r2SCAN+rVV10 predicts that NbS2Cl2 (C2/c, monoclinic) has a volume of 22.2 Å^3/atom. As measured, NbS2Cl2 (C2/m) has a volume of 21.90 Å³/atom (diffraction).